{"compound": "GeBi₂Te₄", "space_group": "R-3m", "system": "Au atom occupying a Ge lattice site, site fraction 1/4", "method": "revTPSS", "computed width of the largest electronic gap close to EF [eV]": 0.548, "computed energy separation between the highest filled and lowest empty states [eV]": 0.000, "expt.": "undoped GeBi2Te4 (R-3m): band gap 0.2 eV"}